{"compound": "Mn15Co", "space_group": "Cmmm", "system": "on the lattice of V15Co", "method": "PBEsol", "remark": "doubtful", "N(E) within ~0.4 eV of EF [states/eV per atom]": 1.427, "DOS spin polarization near EF [%]": 17.85, "maximum local spin moment [Bohr magnetons]": 2.704}
{"compound": "ZrPt2Mg", "space_group": "P42/mmc", "method": "HSE06", "enthalpy of formation [eV per atom]": -1.02}
{"compound": "C2H6Cl5SeTa", "space_group": "Cmc21", "system": "at 2 GPa", "method": "rVV10", "directionally averaged hole effective mass (harmonic mean) [mₑ]": 2.699}
{"compound": "cubic antiperovskite Ca3GeO", "space_group": "Pm-3m", "system": "+3% biaxial strain in the (001) plane, other dimensions held", "method": "r2SCAN", "lowest photon energy hν with α ≥ 10 μm⁻¹ [eV]": 1.099, "R(589 nm) [%]": 36.07, "index of refraction n for 589 nm light": 3.350, "extinction coefficient k at 589 nm": 1.428, "index of refraction n for 193 nm light": 1.144, "extinction coefficient k at 193 nm": 1.576}
{"compound": "HfSnPtTe₆", "space_group": "P3m1, #156", "system": "at 4.5 GPa", "method": "r²SCAN+D3(BJ)", "N(E) within ~0.2 eV of EF [states/eV per atom]": 0.353}
{"compound": "Ta11NbCr4", "space_group": "Pm-3m", "system": "+1% uniaxial strain along [111]", "method": "PET-OMat-S (machine-learned potential)", "strain energy [meV per atom]": 0.394, "axial stress under uniaxial loading (tensile positive) [GPa]": 0.735}
{"compound": "Sc₄Bi₂PSe", "space_group": "P4/mmm, #123", "method": "PET-OMat-S (machine-learned potential)", "enthalpy of formation [eV per atom]": -0.97}
{"compound": "Li₂MnSiSe₄", "space_group": "I4̄2m, #121", "system": "+2.25% biaxial strain in the (001) plane, other dimensions held", "method": "PET-OMat-S (machine-learned potential)", "strain energy [meV per atom]": 6.515, "direction-averaged in-plane stress σip (positive for tension) [GPa]": 1.886}
{"compound": "Mn₂CoZn", "space_group": "F4̄3m, #216", "method": "MACE-MPA-0 (machine-learned potential)", "remark": "not the ground state; without LO-TO splitting", "top zone-centre optical mode [cm⁻¹]": 234}
{"compound": "Ba2BiI", "space_group": "P4/mmm", "method": "PET-OMat-S (machine-learned potential)", "K0 [GPa]": 23}
{"compound": "Sc₂Ru₃Co", "space_group": "R3̄m, #166", "system": "+2% uniaxial strain along [0001]", "method": "PBEsol", "strain energy [meV per atom]": 4.353, "axial stress under uniaxial loading (tensile positive) [GPa]": 4.635}
{"compound": "Co2CuPtTi2Si6", "space_group": "Pm", "method": "r2SCAN", "ρ [g/cm3]": 5.962, "average nearest-neighbor distance ⟨dNN⟩ [angstrom]": 2.325, "cell length a [angstrom]": 6.231, "b-axis lattice constant [angstrom]": 3.629, "c-axis lattice parameter [angstrom]": 8.160, "cell angle beta (conventional cell) [degrees]": 104.7}
{"compound": "TaNb₂Co₈Al", "space_group": "R3m, #160", "system": "spins ferromagnetic", "method": "PBEsol", "calculated bandgap energy [eV]": 0.00}
{"compound": "Y4Pd2ZnGa", "space_group": "R-3m", "method": "HSE06", "N(E) within ~0.2 eV of EF [states/eV per atom]": 0.546}
{"compound": "BaCdBiF", "space_group": "P4/nmm, #129", "method": "PBEsol", "isotropic shear modulus μ (Hill approximation) [GPa]": 13.10, "Young's modulus E in the Hill approximation [GPa]": 35.45, "C11 [GPa]": 86.92, "C12 [GPa]": 21.73, "C13 [GPa]": 30.19}
{"compound": "Rh₃Li₂", "space_group": "R3̄m, #166", "method": "MACE-MPA-0 (machine-learned potential)", "remark": "without LO-TO splitting", "top zone-centre optical mode [cm⁻¹]": 381}
{"compound": "Sc2MnCuSi4", "space_group": "Amm2", "system": "-1.2% biaxial strain in the (001) plane", "method": "CHGNet 0.3.0 (machine-learned potential)", "strain energy [meV per atom]": 3.182, "direction-averaged in-plane stress σip (positive for tension) [GPa]": -2.873}
{"compound": "chloranil (C₆Cl₄O₂)", "system": "at 1.5 GPa", "lab value": "C6Cl4O2 (P21/c): a = 8.575, b = 5.69, c = 8.7 Å (single crystal, 100 K, single-crystal X-ray diffraction, on the paper's own axes)", "method": "r²SCAN+D3(BJ)", "cell length a [angstrom]": 8.294, "b-axis lattice constant [angstrom]": 5.356, "c-axis lattice parameter [angstrom]": 8.537, "ρ [g/cm3]": 2.241, "average nearest-neighbor distance ⟨dNN⟩ [angstrom]": 1.417, "shortest C–neighbor distance in the first coordination shell [angstrom]": 1.212}
{"compound": "ordered Si₀.₅Ge₀.₄Sn₀.₁", "space_group": "Imm2, #44", "system": "+2.4% uniaxial strain along [001]", "method": "WC", "remark": "doubtful: the gap is so narrow that the bands may be crossed or inverted", "calculated bandgap energy [eV]": 0.08}
{"compound": "ordered In₀.₈Al₀.₂P₀.₈As₀.₂", "space_group": "R3m, #160", "system": "-2% biaxial strain in the (11-20) plane", "method": "PET-OMAD-S+D3(BJ) (machine-learned potential)", "strain energy [meV per atom]": 7.653, "direction-averaged in-plane stress σip (positive for tension) [GPa]": -2.562}
{"compound": "Co4Al3", "space_group": "I4/mmm", "method": "PET-OMat-S (machine-learned potential)", "mean atomic volume [Å^3/atom]": 12.2}
{"compound": "Sc₄Fe", "space_group": "I4/m, #87", "method": "PET-OMat-S (machine-learned potential)", "enthalpy of formation [eV per atom]": -0.06}
{"compound": "YPd₂Ge₂", "space_group": "I4/mmm, #139", "method": "LDA", "enthalpy of formation [eV per atom]": -0.87}
{"compound": "wurtzite ZnTe", "space_group": "P6₃mc, #186", "system": "-1% uniaxial strain along [11-20]", "lab value": "unstrained ZnTe (P63mc): volume 27.59 Å³/atom (diffraction)", "method": "r2SCAN", "mean atomic volume [Å^3/atom]": 28.4}